Calculated properties

## CSi₂(101̄0) slab [P3̄m1, #164], t_film = 11.1 Å
non-SCC DFTB (tight binding) results
surface energy σ: 1.64 J/m^2

## tetragonal TlInTe2 [I4/mcm]
DFT (PBE) results
bulk elastic modulus: 20 GPa
lab value: bulk modulus = 19.4 GPa (tetragonal TlSe-type (B37), powder, high-pressure synchrotron XRD)

## YHoN₂ [P4/mmm, #123]
DFT (PBEsol) results
atomic volume: 14.1 Å^3/atom

## cadmium tin diarsenide (CdSnAs₂) [R3̄m, #166]
r2SCAN meta-GGA results
electronic DOS in a window of about ±0.4 eV centered on the Fermi energy: 0.470 states/eV per atom

## Au8PbGe3 [P-4m2]
r2SCAN meta-GGA results
formation energy per atom: 0.21 eV atom⁻¹

## aluminum orthophosphate (AlPO₄) [P2₁, #4], (001)-oriented surface, t_film = 4.5 Å
HSE06@PBE results
electron affinity (EA): 2.29 eV

## barium ditelluride (BaTe₂) [I4/mcm, #140], Cs_Ba, x_Cs = 25%
DFT (PBE) results
calculated width of the largest electronic gap close to E_F: 0.498 eV
calculated HOMO-LUMO gap: 0.000 eV

## Fe2PtPd [Pmmm], (110) surface, 6.5 Å film
EAM (force field) results
surface energy σ: 2.00 J/m^2

## SiGe₅N₈ [Pm, #6], Si_Ge⁰ (site 5 of 5), 28-atom supercell, referenced to the pure elements
PW91 results
remark: doubtful: it includes the strain energy of another functional's geometry
defect formation energy: -2.72 eV

## ThOs₂Si₂ [I4/mmm, #139]
r2SCAN meta-GGA results
electronic DOS in a window of about ±0.4 eV centered on the Fermi energy: 0.451 states/eV per atom

## SiGe [Pmm2, #25]
DFT-LDA results
lattice constant a: 3.896 angstrom
b-axis lattice constant: 11.68 angstrom
lattice constant c: 5.483 angstrom

## Ag2MgZn3 [Cmcm]
PET-OMAD-S (machine-learned potential) results
formation energy per atom: -0.04 eV atom⁻¹

## Ta₂S₅(010) slab [Pmmn, #59], t_film = 14.6 Å
PW91 results
workfunction: 5.27 eV

## Al₃GaN₄ [Pm3̄m, #221], Al_Ga⁰, 32-atom supercell
DFT-LDA results
calculated width of the largest electronic gap close to E_F: 2.178 eV
calculated HOMO-LUMO gap: 2.178 eV
lab value: Al3GaN4 (alloy, P63mc): band gap = 5.2 eV (film, doped, 295 K, photoluminescence)

## HfGa2-type TiAl₂(001) slab, t_film = 18.2 Å
r2SCAN+rVV10 results
workfunction: 4.39 eV

## Cs₃RbCl₄ [Im3̄m, #229]
r2SCAN meta-GGA results
remark: doubtful: it includes the strain energy of another functional's geometry
mixing enthalpy with respect to Pm3̄m RbCl and Pm3̄m CsCl: 8.455 meV atom⁻¹